{"compound": "orthorhombic Al3Ru2Ti3", "space_group": "No. 25", "system": "+1.6% uniaxial strain along [100], other dimensions held", "method": "DFT (PBEsol)", "N(E) within ~0.2 eV of EF [states/eV per atom]": 0.857, "spin polarisation near the Fermi level [%]": -3.78, "largest atomic spin magnetic moment [μB]": 0.208}
{"compound": "hexagonal MoNiP2", "space_group": "No. 194", "system": "+1.2% uniaxial strain along [0001]", "method": "MACE-MPA-0 (machine-learned potential)", "strain-induced change in total energy [meV per atom]": 1.416, "applied uniaxial stress (σ > 0 for tension) [GPa]": 2.799}
{"compound": "tetragonal BaSe2", "space_group": "No. 139", "method": "PBE0@PBE", "calculated Eg^dir [eV]": 2.694}
{"compound": "triclinic Co3K2Rb2O5", "space_group": "No. 2", "method": "PBE+U", "ΔEf [eV per atom]": -1.35}
{"compound": "monoclinic Pt3HfSe8", "space_group": "No. 12", "method": "PBE+D3(BJ)", "length of lattice vector a [Å]": 11.12, "lattice parameter b [Å]": 7.394, "cell parameter along the c axis [Å]": 6.373, "calculated density [g/cm^3]": 8.846, "average nearest-neighbor distance [Å]": 2.539, "β angle of the conventional unit cell [°]": 90.22}
{"compound": "hexagonal MoP", "space_group": "No. 194", "method": "DFT (PBEsol)", "calculated density [g/cm^3]": 6.092, "average nearest-neighbor distance [Å]": 2.340, "length of lattice vector a [Å]": 4.053, "cell parameter along the c axis [Å]": 4.864, "closest interatomic contact involving molybdenum [Å]": 2.340, "experiment": "MoP (hexagonal, P-6m2): density = 7.34 g/cm³ (298 K)"}
{"compound": "PtBi4", "space_group": "P4/nbm", "method": "r2SCAN meta-GGA", "remark": "doubtful: it includes the strain energy of another functional's geometry", "ΔEf [eV per atom]": -0.07}
{"compound": "trigonal CuFeSbAs", "space_group": "No. 156", "method": "PET-OMat-S (machine-learned potential)", "elastic modulus C44 [GPa]": 20.22, "VRH Poisson's ratio": 0.361, "aggregate compressional wave velocity VP [km/s]": 4.054, "vt (polycrystal) [km/s]": 1.891, "ΘD (elastic) [K]": 247.0}
{"compound": "TiZr2S6", "system": "sheet, +2.4% uniaxial strain in its plane, at right angles to a shortest lattice vector, other dimensions held", "method": "r2SCAN meta-GGA", "calculated Eg^dir [eV]": 0.937}
{"compound": "tetragonal SnHf2SiO8", "space_group": "No. 119", "system": "+1% biaxial strain in the (001) plane", "method": "PBE0@PBE", "calculated Eg^dir [eV]": 6.094}
{"compound": "monoclinic Ag5Cl4Br", "space_group": "No. 12", "system": "+1.5% biaxial strain in the (001) plane", "method": "MACE-MPA-0 (machine-learned potential)", "strain-induced change in total energy [meV per atom]": 0.833, "mean in-plane normal stress in the tension-positive convention [GPa]": 0.383}
{"compound": "WCrAl8", "space_group": "C2/m", "method": "DFT (PBEsol)", "magnetic moment [μB/atom]": 0.09}
{"compound": "tetragonal ZrOS", "space_group": "No. 129", "system": "-1.2% biaxial strain in the (110) plane", "method": "r2SCAN meta-GGA", "electron effective mass [m_0]": 0.42}
{"compound": "wurtzite InP", "system": "+0.8% uniaxial strain along [1-100]", "method": "DFT (PBEsol)", "calculated Eg^dir [eV]": 0.595, "experiment": "InP (P63mc): band gap = 1.42 eV (nanostructure, 300 K, photoluminescence)"}
{"compound": "tetragonal IrHfCaSrO6", "space_group": "No. 82", "method": "DFT (PBE)", "remark": "doubtful: it includes the strain energy of another functional's geometry", "ΔEf [eV per atom]": -2.56}
{"compound": "SnNbGe2", "space_group": "P-4m2", "method": "RPBE", "lowest optical phonon frequency at Γ (imaginary shown as negative) [cm⁻¹]": 40.60}
{"compound": "cubic ScN", "system": "+1.2% uniaxial strain along [110]", "method": "DFT-LDA", "calculated electronic band gap [eV]": 0.00, "experiment": "unstrained ScN (Fm-3m): band gap = 0.9 eV"}
{"compound": "hexagonal MoPr2N2O2", "space_group": "No. 187", "system": "at 2.5 GPa", "method": "DFT (PBE)", "cell volume per atom [A^3/atom]": 14.3}
{"compound": "trigonal Sn2SSe3", "space_group": "No. 156", "system": "-1.5% biaxial strain in the (0001) plane", "method": "mBJ", "electron effective mass [m_0]": 0.37}
{"compound": "rhombohedral ScGaO3", "space_group": "No. 160", "method": "RPBE", "ΔEf [eV per atom]": -2.37}
{"compound": "tetragonal Ru2Sr3O7", "space_group": "No. 139", "system": "-0.75% uniaxial strain along [110]", "method": "DFT (PBE)", "N(E) within ~0.4 eV of EF [states/eV per atom]": 0.402, "spin polarisation near the Fermi level [%]": -26.42, "largest atomic spin magnetic moment [μB]": 1.350, "strain-induced change in total energy [meV per atom]": 0.509, "applied uniaxial stress (σ > 0 for tension) [GPa]": -1.208}
{"compound": "LiHFePO5", "space_group": "P-1", "system": "spins ferromagnetic", "method": "DFT (PBE)", "length of lattice vector a [Å]": 5.162, "lattice parameter b [Å]": 5.417, "cell parameter along the c axis [Å]": 7.423, "calculated density [g/cm^3]": 3.191, "average nearest-neighbor distance [Å]": 1.526, "experiment": "LiHFePO5 (tavorite, P-1): density = 3.3 g/cm³; LiHFePO5 (P-1): a = 5.353, b = 7.29, c = 5.119 Å (powder diffraction, on the paper's own axes)"}
{"compound": "LuVHg", "space_group": "Fmm2", "system": "-1% biaxial strain in the (010) plane", "method": "DFT (PBEsol)", "cell volume per atom [A^3/atom]": 19.9}
{"compound": "monoclinic TaSiC2", "space_group": "No. 6", "system": "+2% biaxial strain in the (001) plane", "method": "DFT-LDA", "d_max from Si to its first coordination shell [Å]": 2.012, "εzz (z normal to the (001) plane) [%]": -1.663}